Calculated properties

Calculations on Al on the Ti site (AlTi) in pyrochlore La<sub>2</sub>Ti<sub>2</sub>O<sub>7</sub> (sublattice concentration 1/8) with PET-OMat-S (machine-learned potential) yield a substitution energy E<sub>sub</sub> of 2.42 eV.

Calculations on TiVSi<sub>4</sub>(001) in P2/c (thickness t = 8.1 Å) with GGA-PBEsol (remark: doubtful: it includes the strain energy of another functional's geometry) yield a surface energy γ of 2.57 J/m^2.

With GGA-PBE, we obtain for antiperovskite Sr<sub>3</sub>NSb a calculated max. energy gap near E<sub>F</sub> of 0.260 eV and a calculated gap between the highest occupied and lowest unoccupied levels of 0.260 eV. As measured, it has a band gap of 1.15 eV (powder, diffuse reflectance).

Calculations on Sr<sub>3</sub>InN<sub>3</sub> in P6<sub>3</sub>/m with PET-OMat-S+D3(BJ) (machine-learned potential) yield a formation enthalpy of -0.60 eV per atom.

With vdW-DF-C09, we obtain for a two-dimensional structure of alpha-PbO in P4/nmm (1-layer slab) a calculated smallest valence-to-conduction band gap at the same k-point of 2.634 eV. Measurements on bulk PbO (P4/nmm) find a smallest direct gap of 2.84 eV (300 K, optical absorption).

With GGA-PBEsol, we obtain for a neutral S-on-Mg antisite (site 7 of 8) in MgS in P3m1 (64-atom cell) a calculated max. energy gap near E<sub>F</sub> of 0.792 eV and a calculated gap between the highest occupied and lowest unoccupied levels of 0.792 eV.

Calculations on ordered Mg<sub>0.2</sub>Cd<sub>0.2</sub>Zn<sub>0.6</sub>Se in Imm2 with BLYP yield a hole eff. mass (directional harmonic avg.) of 0.306 m_e.

With LDA, we obtain for a sheet of 2H-WS2 in P63/mmc (2 layers) a CBM depth below vacuum of 4.14 eV. As measured, WS2 (R3m) has an electron affinity of 3.62 eV (film, 1 layer, inverse photoemission with UPS).

With vdW-DF-cx, we obtain for Cd substituting for Al in Co2NiAl in I4/mmm (11.1% Cd) a near-Fermi-level density of states (DOS, window half-width ≈ 0.4 eV) of 1.219 states/eV per atom, a spin polarization near the Fermi level of -60.48 %, a total spin magnetic moment of the cell of 26.63 μ_B and a maximum local spin moment of 1.275 μ_B.

Calculations on a two-dimensional structure of ordered W<sub>0.5</sub>Mo<sub>0.5</sub>Te<sub>2</sub> in Cm (4-layer) with r²SCAN (remark: doubtful) yield a VBM depth below vacuum of 4.95 eV.

With r²SCAN, we obtain for TiO<sub>2</sub> in P3<sub>2</sub>21 an atomic volume of 19.8 Å³/atom. In experiments on TiO2 (P42/mnm), the volume is 10.40 Å³/atom (diffraction).

With HSE, we obtain for ordered Si<sub>0.5</sub>Ge<sub>0.5</sub>O<sub>2</sub>(110) in C222<sub>1</sub> (thickness t = 15.0 Å) a CBM depth below vacuum of 3.73 eV.